Computed values

PBEsol predicts that Sn3SiO8 (space group C2) has an energy of formation of -1.88 eV/atom. vdW-DF-cx predicts that ordered Mg0.5Zn0.5Se (space group P6_3mc) (remark: doubtful: it includes the strain energy of another functional's geometry) has an energy of formation of -0.93 eV/atom. PBE gives a (001) film of Na3PS4 (about 14 Å thick (on the ordered crystal's own axes)) a calculated band gap of 2.44 eV. PET-MAD-S 1.6 (machine-learned potential) predicts that the (101) surface of CuO (space group P42/mmc) (10.1 Å film) has a surface energy of 0.81 J/m2. PBE gives the ordered Cd0.5Hg0.5Se0.5Te0.5 (11-20) surface (space group R3m) (4.6 Å film) a surface energy of 0.12 J/m2. PET-OMat-S (machine-learned potential) gives Zn incorporated on the In sublattice (Zn_In) (next to 1 As and 3 P) in In6P5As (space group C222) (1 in 12) a substitution energy of 0.37 eV. SevenNet-0 (machine-learned potential) predicts that a neutral Ba-on-Na antisite in Na2Li2Ba3SrH12 (space group P-4m2) (40-atom cell, from the pure elements) has a defect formation energy of 1.26 eV. PBEsol predicts that NiK2O2 (space group I4/mmm) (under -1% of biaxial strain in the (001) plane) has a lattice constant a of 3.879 Å and a lattice constant c of 12.69 Å. Measurements on unstrained NiK2O2 (I4/mmm) find a = 3.953, c = 12.838 Å (diffraction). rev-vdW-DF2 gives SnHfS2Se2 (space group Pm) (remark: doubtful) a shear modulus (Hill average) of 16.08 GPa, a Young's modulus (Hill average) of 41.38 GPa and a Poisson's ratio (Hill average) of 0.287. PBEsol predicts that a neutral Se-on-S antisite in a sheet of WSSe (36-atom cell) (remark: doubtful) has an ionization energy of 5.82 eV. PBEsol gives a neutral Cl vacancy in La5Pb3Cl (space group P63/mcm) (36-atom cell) a mean outward shift of the defect site's first shell of neighbours of -0.063 Å and a largest shift of a host atom of 0.073 Å. PW91 predicts that a neutral P-on-As antisite in In3P2As (space group I-4m2) (30-atom cell, from the pure elements) (remark: doubtful: it includes the strain energy of another functional's geometry) has a defect formation energy of -0.10 eV. PBEsol gives a (10-10)-oriented film of Al3Pt2 (about 11 Å thick, with Ga for the outermost Al) a density of states within about 0.2 eV of the Fermi level of 0.320 states/eV per atom. PBEsol gives the Sn2ZnNa6 (010) surface (space group C2/m) (5.4 Å film) a work function of 2.38 eV. PBE+D3(BJ) predicts that Bi substituting for Se in 2H-WSe2 (space group P63/mmc) (under -0.5% of biaxial strain in the (0001) plane, 1 in 16) has a lattice constant a of 3.264 Å, a lattice constant c of 13.07 Å, a mean distance from the doped site to its 3 nearest neighbours of 2.868 Å and a change in volume per atom of 1.997 %. AM05 gives ordered Cd0.75Zn0.25Se (space group Amm2) a calculated band gap of 0.76 eV.